First-principles data

thallium silver selenide (Tl5AgSe3) (P-62m, hexagonal); PET-OMat-S (machine-learned potential); volume per atom: 32.7 Å³ per atom
GaB3N4 (Imm2, orthorhombic), under 3 GPa pressure; DFT (LDA); electron band mass: 0.45 m₀
RbC8 (rubidium graphite) (P6/mmm, hexagonal), under uniaxial strain of +2% in the [0001] direction; SevenNet-l3i5 (machine-learned potential); E_strain: 0.520 meV per atom; axial stress under uniaxial loading (tensile positive): 0.562 GPa
In6AlAs5Sb2 (Cm); PET-OMat-S (machine-learned potential); bulk modulus B0: 46 GPa
GaAl2BAs4 (Pmm2, orthorhombic); DFT-PBEsol (remark: doubtful); ε(0): 13.7
SiSe2 (silicon(IV) selenide) (C2, monoclinic); DFT-PBE; electron band mass: 0.49 m₀
lanthanum bismuth aluminum oxide (LaBiAl2O6) (I-42m, tetragonal); DFT (r2SCAN); length of lattice vector a: 5.325 Å; cell parameter along the c axis: 7.616 Å; D_calc: 7.656 g/cc; ⟨dNN⟩: 2.021 Å; min. O–1NN distance: 1.904 Å; maximum distance from O to its first-shell neighbors: 1.904 Å
Ta2O4Se (C2/m, monoclinic), under 6 GPa pressure; MACE-MPA-0 (machine-learned potential); volume per atom: 20.3 Å³ per atom
magnesium zinc oxide (MgZnO2) (R3m, rhombohedral), -2.25% equibiaxial strain in (10-10); PET-OMAD-S (machine-learned potential); lowest Γ-point phonon frequency excluding acoustic modes (imaginary reported as negative): 113.0 cm^-1
Na3Bi (trisodium bismuthide) (Fm-3m, cubic); DFT-PBE; lowest Γ-point phonon frequency excluding acoustic modes (imaginary reported as negative): 72.12 cm^-1
MgZnAsF (P3m1, trigonal), under 6 GPa pressure; CHGNet 0.3.0 (machine-learned potential); volume per atom: 18.7 Å³ per atom
Ta-Pd compound TaPd5 (F-43m, cubic); MACE-MPA-0 (machine-learned potential); bulk modulus B0: 193 GPa
Ba2CoMoO6 (Fm-3m), at 5 GPa; PBEsol+U; D(E) averaged from about 0.2 eV below to about 0.2 eV above EF: 0.436 states/eV per atom; DOS spin polarization near EF: -100 %; maximum local spin moment: 2.726 Bohr magnetons; vs experiment: Ba2CoMoO6 (Fm-3m) at ambient pressure: ordered moment 2 μB (for Co, 4 K, neutron diffraction)
cubic columbium carbide, +0.8% equibiaxial strain in (001); DFT-PBE; calculated band gap: 0.00 eV; vs experiment: unstrained NbC (Fm-3m): band gap 0 eV (a metal, no gap)
In8TeSSe6 (R3m, rhombohedral), -2% equibiaxial strain in (0001); r2SCAN+D3(BJ); electron band mass: 0.14 m₀
Ba3Al3SiGe2 (R32, rhombohedral); SevenNet-0 (machine-learned potential); volume per atom: 28.6 Å³ per atom
CuCl (Fm-3m); hybrid DFT (HSE06); calculated direct band gap: 4.210 eV; vs experiment: CuCl (F-43m): band gap 3.4 eV
Ni-Pt compound NiPt (P-6m2, hexagonal), under uniaxial strain of +3.6% in the [0001] direction; PET-OMat-S (machine-learned potential); volume per atom: 13.8 Å³ per atom
lanthanum gallium indium oxide (LaGaIn2O6) (R3, rhombohedral); MACE-MPA-0+D3(BJ) (machine-learned potential); lowest Γ-point phonon frequency excluding acoustic modes (imaginary reported as negative): 114.2 cm^-1
Na2Pt (P63/mmc); DFT-PBE; volume per atom: 21.6 Å³ per atom
low cristobalite (silicon(IV) oxide), +2% equibiaxial strain in (100); DFT-PBE; calculated direct band gap: 5.555 eV; vs experiment: unstrained SiO2 (P42/mnm): optical gap 8.75 eV (single crystal, 290 K, optical absorption threshold)
NaH2AlCO5 (Imma, orthorhombic); DFT-PBEsol; volume per atom: 9.7 Å³ per atom; vs experiment: volume 9.84 Å³/atom (diffraction)
AgAlS2 (P3m1), +2% uniaxial strain along [1-100], other dimensions held; DFT-PBEsol (remark: without LO-TO splitting); top zone-centre optical mode: 434 cm^-1
cubic K2Sn2O3, +1.6% equibiaxial strain in (111); DFT-PBEsol; hole effective mass (harmonic mean over directions): 0.219 m₀; E_strain: 1.483 meV per atom; average of the two in-plane principal stresses (tension taken as positive): 0.873 GPa